Simulation summary

At the GFN1-xTB (tight binding) level, trigonal platinum disulfide (P-3m1) (-1% biaxial strain in the (0001) plane) (remark: without LO-TO splitting) shows an ω_max(Γ) of 245 1/cm. When PtS2 (P-3m1) is measured, the highest zone-centre phonon is 343 cm⁻¹ (film, Raman). According to RPBE, hcp Au (P63/mmc) (remark: without LO-TO splitting) has an ω_max(Γ) of 121 1/cm. According to PBEsol, YScAlN3 (P3m1) (remark: without LO-TO splitting) has an ω_max(Γ) of 659 1/cm. According to GFN1-xTB (tight binding), trigonal ordered Sn0.2Si0.8C (P3m1) (remark: without LO-TO splitting) has an ω_max(Γ) of 864 1/cm. At the r²SCAN level, NbH (I4/mmm) (+1.5% biaxial strain in the (001) plane) (remark: without LO-TO splitting) shows an ω_max(Γ) of 1794 1/cm. At the MACE-MPA-0 (machine-learned potential) level, orthorhombic NbRh2CuAl8 (Cmmm) (remark: without LO-TO splitting) shows an ω_max(Γ) of 395 1/cm. According to MACE-MPA-0 (machine-learned potential), pyrite-type PtSb2 (Pa-3) (remark: without LO-TO splitting) has an ω_max(Γ) of 177 1/cm. Experimentally, it has a highest zone-centre phonon of 202 cm⁻¹ (single crystal, 295 K, far-infrared reflectivity). At the MACE-MPA-0 (machine-learned potential) level, tetragonal KScAlTaO6 (P4mm) (remark: without LO-TO splitting) shows an ω_max(Γ) of 770 1/cm. At the PET-OMAD-S (machine-learned potential) level, rhombohedral AlBAsSb (R3m) (remark: without LO-TO splitting) shows an ω_max(Γ) of 594 1/cm. At the PBE level, cubic Pb3NSb (Pm-3m) (remark: without LO-TO splitting) shows an ω_max(Γ) of 71 1/cm. According to PBEsol, hexagonal hafnium silicate (P-6m2) (+2% biaxial strain in the (10-10) plane) (remark: without LO-TO splitting) has an ω_max(Γ) of 1131 1/cm. Experimentally, unstrained HfSiO4 (I41/amd) has a highest zone-centre phonon of 1022 cm⁻¹ (powder, Raman spectroscopy). According to PBE, monoclinic InAl2AsBi2 (Cm) (remark: without LO-TO splitting) has an ω_max(Γ) of 317 1/cm. At the PET-OMat-S+D3(BJ) (machine-learned potential) level, trigonal CaMg2As2 (P-3m1) (-0.8% biaxial strain in the (0001) plane) (remark: without LO-TO splitting) shows an ω_max(Γ) of 293 1/cm. According to PET-OMAD-S (machine-learned potential), rhombohedral SrHfC3N6 (R3) (remark: without LO-TO splitting) has an ω_max(Γ) of 2060 1/cm. At the PBEsol level, rhombohedral KBe2BO3F2 (R32) (at 10 GPa) (remark: without LO-TO splitting) shows an ω_max(Γ) of 1304 1/cm. At the PBE level, trigonal RbAu3Se2 (P-3m1) (+0.75% uniaxial strain along [0001]) (remark: without LO-TO splitting) shows an ω_max(Γ) of 234 1/cm. According to PET-MAD-S 1.6+D3(BJ) (machine-learned potential), hexagonal Y4As2S3 (P-6m2) (remark: without LO-TO splitting) has an ω_max(Γ) of 388 1/cm. According to PBEsol, tetragonal Al3As2Sb (I-4m2) (remark: without LO-TO splitting) has an ω_max(Γ) of 365 1/cm. According to GFN1-xTB (tight binding), willemite-II silicon nitride (I-43d) (+2% uniaxial strain along [111], other dimensions held) (remark: without LO-TO splitting) has an ω_max(Γ) of 730 1/cm. Experimentally, unstrained Si3N4 (P63/m) has a highest zone-centre phonon of 1047 cm⁻¹ (Raman). At the LDA level, c-zirconia (remark: without LO-TO splitting) shows an ω_max(Γ) of 581 1/cm. Experimentally, ZrO2 (monoclinic, P21/c) has a highest zone-centre phonon of 757 cm⁻¹ (highest Raman-active mode, Raman spectroscopy). At the PBEsol level, GeSi3 (P2/m) (-2.4% biaxial strain in the (100) plane) (remark: without LO-TO splitting) shows an ω_max(Γ) of 510 1/cm. Experiment gives Si0.75Ge0.25 (diamond-type random alloy, Fd-3m) a highest zone-centre phonon of 502 cm⁻¹ (film, 300 K, Raman scattering). According to PBE+D3, Cs2SnI6 (Fm-3m) (remark: without LO-TO splitting) has an ω_max(Γ) of 144 1/cm. According to rigid-ion Morse (force field), cubic zirconium silicate (F-43m) (-1.5% biaxial strain in the (110) plane, other dimensions held) (remark: without LO-TO splitting) has an ω_max(Γ) of 1131 1/cm. In experiments on unstrained ZrSiO4 (zircon, tetragonal, I41/amd), the highest zone-centre phonon is 1008 cm⁻¹ (Raman spectroscopy). According to rVV10, tetragonal Pb2TiSnO6 (P4mm) (remark: without LO-TO splitting) has an ω_max(Γ) of 787 1/cm. At the EAM (force field) level, trigonal Al2Cu (P-3m1) (+4.5% biaxial strain in the (11-20) plane) (remark: doubtful: it relaxed to a cell whose proportions differ from the given one's by over 8%; without LO-TO splitting) shows an ω_max(Γ) of 235 1/cm. According to rigid-ion Morse (force field), hexagonal titanium orthosilicate (P-6m2) (+3% uniaxial strain along [1-100], other dimensions held) (remark: without LO-TO splitting) has an ω_max(Γ) of 1020 1/cm. According to PET-OMat-S+D3(BJ) (machine-learned potential), tetragonal ordered Cd0.2Hg0.8Te (I-4m2) (remark: without LO-TO splitting) has an ω_max(Γ) of 147 1/cm. Measurements on Cd0.2Hg0.8Te (alloy, F-43m) find a highest zone-centre phonon of 151.5 cm⁻¹ (film, 300 K, far-infrared reflectivity). At the PBE level, tetragonal SbGaAs2 (P-4m2) (remark: without LO-TO splitting) shows an ω_max(Γ) of 203 1/cm. According to CHGNet 0.3.0 (machine-learned potential), rock-salt scandium nitride (Fm-3m) (remark: without LO-TO splitting) has an ω_max(Γ) of 211 1/cm. As measured, ScN (Fm-3m) has a highest zone-centre phonon of 340.7 cm⁻¹ (film, spectroscopic ellipsometry). At the PET-OMat-S (machine-learned potential) level, trigonal AuCuSbBi (P3m1) (remark: without LO-TO splitting) shows an ω_max(Γ) of 178 1/cm. According to PET-OMat-S (machine-learned potential), orthorhombic MnZnPd2 (Pmmm) (remark: without LO-TO splitting) has an ω_max(Γ) of 212 1/cm. According to r²SCAN, B2 RuTa (Pm-3m) (remark: without LO-TO splitting) has an ω_max(Γ) of 140 1/cm.